B1 chromium nitride by GGA-PBE (remark: not the ground state) → elastic constant C12 121.3 GPa, elastic constant C44 92.07 GPa, largest spin moment on one atom 2.382 μB, Poisson's ratio (Hill average) 0.283, longitudinal speed of sound in a polycrystal 7.538 km/s, transverse speed of sound in a polycrystal 4.149 km/s; vs experiment: ordered moment = 2.4 μB (for Cr, in the orthorhombic phase below the Néel point, by neutron diffraction); CrN (Fm-3m): Poisson's ratio = 0.22 (film)
Co3Au3Sn2 (space group R3m, No. 160) by GGA-PBEsol → density of states within about 0.2 eV of the Fermi level 0.829 states/eV per atom, spin polarisation near the Fermi level -48.94 %, largest spin moment on one atom 1.583 μB
AlB3N4 (space group Imm2, No. 44), pressurized to 2 GPa by PBE+D4 (remark: doubtful) → hole mass (harmonic mean over directions) 1.124 m_e
Mg3Be3Zn2S8 (space group C2/m, No. 12), pressurized to 2 GPa by GGA-PBE → lattice constant a 24.22 Å, lattice constant b 3.441 Å, lattice constant c 6.536 Å, density 3.020 g/cm³, mean distance to the nearest neighbour 2.254 Å, shortest distance from Mg to its first shell of neighbours 2.424 Å
Ga3AlN4 (space group P-43m), +1.6% biaxial strain in the (001) plane by PET-MAD-S 1.6+D3(BJ) (machine-learned potential) → lowest optical phonon at the zone centre (negative if imaginary) 196.1 cm⁻¹
In2GaNSb2 (space group P3m1, No. 156) by PET-MAD-S 1.6 (machine-learned potential) (remark: without LO-TO splitting) → highest zone-center phonon frequency 509 cm-1
NaScO2 (space group I4_1/amd, No. 141) by GGA-PBE → volume 11.7 Å³/atom; vs experiment: NaScO2 (R-3m): volume = 11.77 Å³/atom (diffraction)
ordered Hf0.5Zr0.5N (space group R-3m, No. 166) by PET-OMat-S (machine-learned potential) → volume 11.9 Å³/atom